Computed values

compound & space group & system & expt. & method & remark & result \\
\hline
Ba2V3O9 & P21 & +1% biaxial strain in the (001) plane, other dimensions held & - & HSE & - & calculated VBM–CBM gap 2.94 eV \\
As3PS6 & Pm & - & - & DFT-LDA & - & direction-averaged hole mass m$_h$ (harmonic mean) 0.535 m0 \\
HfWSn & I4/mmm & - & - & rev-vdW-DF2 & - & ΔE$_f$ 0.07 eV per atom \\
Cu$_2$SnSiO$_6$ & Pmm2 & - & - & GGA-PBEsol & not the ground state & effective mass of electrons 0.40 m0 \\
ZrTiAg & I4mm & uniaxial [100] strain of +1% & - & EAM (force field) & - & mean atomic volume 19.6 Å³/atom \\
Hg$_2$Zn$_4$S$_5$Se & R3m & - & - & r²SCAN & - & lowest optical-branch frequency at the BZ center (negative for an imaginary mode) 20.69 1/cm \\
SrCaAu$_2$Ga$_2$ & P-3m1 & - & - & r²SCAN & - & N(E) within ~0.2 eV of E$_F$ 0.501 states/eV per atom \\
VPd & P4/nmm & lattice fixed to that of TaPd & - & r²SCAN & doubtful & mean magnitude of the group velocity on the Fermi surface 2.284 10⁵ m/s \\
Cu$_2$HgPbS$_4$ & I-42m & - & - & GAM & - & mean atomic volume 24.0 Å³/atom \\
Mo$_3$Ir$_2$Cu$_3$ & Amm2 & - & - & PET-MAD-S 1.6 (machine-learned potential) & - & mean atomic volume 14.0 Å³/atom \\
BaMn$_2$Sb$_2$ & I4/mmm & uniaxial [100] strain of +1% & unstrained BaMn2Sb2 (tetragonal ThCr2Si2-type, I4/mmm): ordered moment 3.83 μB (single crystal, for Mn, 6 K, single-crystal neutron diffraction) & vdW-DF-C09 & not the ground state & N(E) within ~0.2 eV of E$_F$ 0.850 states/eV per atom; spin polarization ratio near the Fermi energy -41.93 %; maximum local spin moment 3.429 Bohr magnetons \\
MgCd$_7$SSe$_7$ & P3m1 & - & - & DFT-LDA & - & direction-averaged hole mass m$_h$ (harmonic mean) 0.228 m0 \\
RbNaZn$_2$P$_2$ & P-3m1 & - & - & HSE & without LO-TO splitting & top zone-centre optical mode 325 1/cm \\
Co2FeAl & Fm-3m & +0.75% uniaxial strain along [111] & - & GGA-PBEsol & - & calculated VBM–CBM gap 0.00 eV \\
Zr$_4$Se$_3$S$_5$ & Cm & - & - & HSE06+D3(BJ) & - & calculated VBM–CBM gap 1.09 eV \\
CsKLi$_2$Se$_2$ & P4mm & - & - & r²SCAN & - & ΔE$_f$ -1.39 eV per atom \\
HfTi$_3$ & Cmcm & - & - & HSE & doubtful: it includes the strain energy of another functional's geometry & ΔE$_f$ 0.05 eV per atom \\
In$_3$SbS$_2$ & Fmmm & - & - & HSE & - & calculated VBM–CBM gap 0.00 eV \\
CaMnAs & P4/nmm & - & - & HSE06+D3(BJ) & doubtful; without LO-TO splitting & top zone-centre optical mode 243 1/cm \\
MgAg2SnSe4 & I-42m & +1% biaxial strain in the (100) plane & - & GGA-PBEsol & - & strain energy 0.546 meV/atom; average in-plane stress (σ$_{xx}$ + σ$_{yy}$)/2 (tensile > 0) 0.335 GPa \\
Ag$_2$BaSrSb$_2$ & P-4m2 & - & - & SCAN & - & effective mass of electrons 0.08 m0 \\
SrO$_4$Br$_2$ & Ccce & lattice fixed to that of SrO$_4$Cl$_2$ & - & HSE06+D3 & - & mean nearest-neighbour distance 1.834 Å; mean distance between the bromine site and the 2 closest atoms 1.709 Å \\
Cd$_2$Be$_2$S$_3$Se & R3m & - & - & PET-OMat-S+D3(BJ) (machine-learned potential) & - & bulk modulus 67 GPa \\
GaBr$_2$I & C2/m & external pressure of 4 GPa & - & DFT-LDA & - & mean atomic volume 28.4 Å³/atom \\